First-principles data

1. Ta₃C₂Si in P6₃/mmc: PET-OMAD-S (machine-learned potential) mean atomic volume 12.6 Å³ per atom
2. MgZnGaAl₃O₈ in R3m: DFT-PBEsol a-axis lattice constant 5.753 Å, c-axis lattice parameter 14.26 Å, theoretical density 4.490 g/cc, mean nearest-neighbour (NN) spacing 1.930 Å
3. HfVS4 in I-4m2, at 5 GPa: DFT (LDA) net magnetic moment μ 0.00 μ_B/atom
4. BaTiO3 in Amm2, -1.2% biaxial strain in the (001) plane: DFT-PBEsol a-axis lattice constant 3.913 Å, b lattice parameter 5.616 Å, c-axis lattice parameter 5.744 Å, theoretical density 6.135 g/cc, mean nearest-neighbour (NN) spacing 2.067 Å, shortest O–X distance (X in the first shell) 1.867 Å; vs experimental value: BaTiO3 (Amm2): a = 3.99, b = 5.669, c = 5.682 Å (diffraction, on the paper's own axes); unstrained BaTiO3 (phase not stated): density = 6.02 g/cm³ (with 0.45 wt% Fe2O3)
5. hexagonal BN, (0001) plane strained biaxially by +1%: DFT (LDA) (remark: doubtful) hole eff. mass (directional harmonic avg.) 0.911 m0
6. Li2PdO2 in Immm: DFT (r2SCAN) E_f -1.50 eV atom⁻¹
7. TaMo in Pm3̄m: PET-MAD-S 1.6 (machine-learned potential) K0 183 GPa
8. tetragonal rutile SnO₂, (001) plane strained biaxially by -3%: rigid-ion Morse (force field) (remark: without LO-TO splitting) highest-frequency Γ mode without LO–TO splitting 930 cm⁻¹; vs experimental value: unstrained SnO2 (rutile, P42/mnm): highest zone-centre phonon = 779.5 cm⁻¹ (powder, 80 K, Raman spectroscopy)
9. WSeS in P6̄m2, (0001) plane strained biaxially by +2.4%: PBE+D3(BJ) out-of-plane strain normal to (0001) -0.826 %
10. Mn₆AuInC₂ in P4/mmm: MACE-MPA-0 (machine-learned potential) mean atomic volume 12.6 Å³ per atom
11. Pb₂ZrSnO₆ in Amm2: DFT-PBEsol (remark: doubtful: it includes the strain energy of another functional's geometry) total energy with respect to the Pmm2-ordered phase -9.799 meV/atom
12. RbOH in Cmcm, +2% biaxial strain in the (001) plane: PET-OMat-S+D3(BJ) (machine-learned potential) minimum optical phonon frequency ω_min at the Γ point (imaginary modes negative) -213.7 cm⁻¹